DFT results

tetragonal dimolybdenum nitride; PBE+U; bulk modulus B0 117 GPa; vs measured: Mo2N (phase not stated): bulk modulus 301 GPa
trippkeite (copper(II) metaarsenite); r²SCAN, Reuss's bound, as under hydrostatic pressure; bulk modulus B0 30 GPa
BaEr2ZnO5 (Pnma); B3LYP (remark: 4f levels left out); theoretical minimum direct band gap 5.09 eV
B20 cobalt monosilicide; GGA-PBEsol; ΔEf -0.73 eV/atom; vs measured: formation enthalpy -24 kcal/mol (FeSi type)
NaIn(TeO3)2 (Pbca), at the r2SCAN geometry; B3LYP; theoretical electronic band gap 4.77 eV
K3Nb2AsSe11 (Cc); LDA; theoretical electronic band gap 1.02 eV
Tl2CdSnSe4 (I-42m); HSE; cell length a 8.202 Å; length of lattice vector c 6.951 Å; vs measured: a = 8.049, c = 6.857 Å (polycrystal, powder X-ray diffraction)
NiAs-type AuSn; vdW-DF-cx; ΔEf -0.17 eV/atom; vs measured: formation enthalpy -30.8 kJ/mol (solution calorimetry)
kamiokite (Fe2Mo3O8); r²SCAN+D3 (remark: D3 may have made this false; in its own antiferromagnetic order); net magnetization 0.00 μB per atom
C15 LuRh2; GGA-PBE; volume per atom 17.4 Å3/atom; vs measured: volume 17.04 Å³/atom (diffraction)
Ag2In2GeSe6 (Cc), on the r2SCAN+rVV10 structure; PBE0; theoretical minimum direct band gap 1.99 eV; vs measured: optical gap 1.55 eV (single crystal, 300 K)
Cr2GeC MAX phase (P63/mmc); revPBE+D3; ΔEf -0.15 eV/atom